{"formula": "Co3Zn2O8", "sg": "P63mc", "case": "+1% biaxial strain in the (0001) plane", "xc": "r²SCAN", "total magnetic moment per atom [μ_B/atom]": 0.23}
{"formula": "tetragonal PtCoPd", "sg": "I4mm, no. 107", "xc": "LDA", "total magnetic moment per atom [μ_B/atom]": 0.88}
{"formula": "orthorhombic NaLi2VO4", "sg": "Pmn21, no. 31", "xc": "r²SCAN", "total magnetic moment per atom [μ_B/atom]": 0.00}
{"formula": "hexagonal AlVN2H", "sg": "P-6m2, no. 187", "case": "-1% isotropic strain within the (0001) plane", "xc": "GGA-PBEsol", "total magnetic moment per atom [μ_B/atom]": 0.13}
{"formula": "orthorhombic FePb2TaO6", "sg": "Pmm2, no. 25", "xc": "r²SCAN", "total magnetic moment per atom [μ_B/atom]": 0.49}
{"formula": "CoBr2", "case": "two-dimensional (2D) nanosheet, uniaxially strained by +0.8% along a shortest lattice vector", "xc": "optB88-vdW", "total magnetic moment per atom [μ_B/atom]": 0.98}
{"formula": "rhombohedral Mn3SnN", "sg": "R-3m, no. 166", "experiment": "Mn3SnN (perovskite, Pm-3m): saturation moment per atom = 0.396 μB (ferromagnetic, per Mn atom)", "xc": "PW91", "total magnetic moment per atom [μ_B/atom]": 0.00}
{"formula": "cubic BaSrNiWO6", "sg": "F-43m, no. 216", "case": "+1.6% [001] uniaxial strain", "xc": "GGA-PBEsol", "total magnetic moment per atom [μ_B/atom]": 0.20}
{"formula": "orthorhombic ordered Sr0.5Ca0.5Fe2O4", "sg": "Imm2, no. 44", "xc": "PBE+U", "total magnetic moment per atom [μ_B/atom]": 0.00}
{"formula": "L12 Fe3Pt", "sg": "Pm-3m, no. 221", "case": "at 12 gigapascals", "experiment": "Fe3Pt (Cu3Au type, Pm-3m) at ambient pressure: saturation moment per atom = 2.24 μB (0 K, ordered state)", "xc": "RPBE", "remark": "doubtful", "total magnetic moment per atom [μ_B/atom]": 2.08}
{"formula": "beta-CrPO4", "sg": "Cmcm, no. 63", "case": "+3% isotropic strain within the (001) plane", "xc": "PBE0", "remark": "not the ground state", "total magnetic moment per atom [μ_B/atom]": 0.50}
{"formula": "tetragonal Fe4Pt", "sg": "I4/mmm, no. 139", "xc": "GGA-PBEsol", "total magnetic moment per atom [μ_B/atom]": 2.19}
{"formula": "monoclinic PtCrO2", "sg": "C2/m, no. 12", "xc": "r2SCAN+rVV10", "total magnetic moment per atom [μ_B/atom]": 0.00}
{"formula": "trigonal Ba2TiVS6", "sg": "P-3m1, no. 164", "xc": "r²SCAN", "total magnetic moment per atom [μ_B/atom]": 0.05}
{"formula": "monoclinic NiFe", "sg": "C2/m, no. 12", "case": "+1.5% isotropic strain within the (100) plane", "experiment": "unstrained Fe0.5Ni0.5 (alloy, Fm-3m): saturation moment per atom = 1.69 μB (experimental value quoted from Swartzendruber et al.)", "xc": "GGA-PBE", "total magnetic moment per atom [μ_B/atom]": 1.65}
{"formula": "trigonal MnFePtPd9", "sg": "P3m1, no. 156", "xc": "GGA-PBE", "total magnetic moment per atom [μ_B/atom]": 0.84}
{"formula": "CrPS4", "case": "two-dimensional (2D) nanosheet, under an in-plane biaxial strain of -1%", "xc": "GGA-PBEsol", "total magnetic moment per atom [μ_B/atom]": 0.50}
{"formula": "tetragonal AgTiCo6C2", "sg": "P4/mmm, no. 123", "xc": "r²SCAN", "total magnetic moment per atom [μ_B/atom]": 0.59}
{"formula": "B2 MgEr", "xc": "GGA-PBEsol", "total magnetic moment per atom [μ_B/atom]": 1.17}
{"formula": "Co4B3", "sg": "C2/c", "case": "+1% uniaxial strain along [001]", "xc": "GGA-PBEsol", "total magnetic moment per atom [μ_B/atom]": 0.16}
{"formula": "tetragonal Sc4Cr6RuGe6", "sg": "I4mm, no. 107", "xc": "GGA-PBE", "total magnetic moment per atom [μ_B/atom]": 0.00}
{"formula": "Sc2CoSiAs4", "sg": "P-6m2", "xc": "GGA-PBEsol", "total magnetic moment per atom [μ_B/atom]": 0.16}
{"formula": "L12 Pt3Fe", "sg": "Pm-3m", "experiment": "Pt3Fe (disordered fcc, Fm-3m): saturation moment per atom = 1 μB (disordered by cold working, low temperature)", "xc": "optB86b-vdW", "remark": "not the ground state", "total magnetic moment per atom [μ_B/atom]": 1.07}
{"formula": "tetragonal RbCuMnN2", "sg": "P-4m2, no. 115", "case": "at 1.5 gigapascals", "xc": "GGA-PBE", "total magnetic moment per atom [μ_B/atom]": 0.60}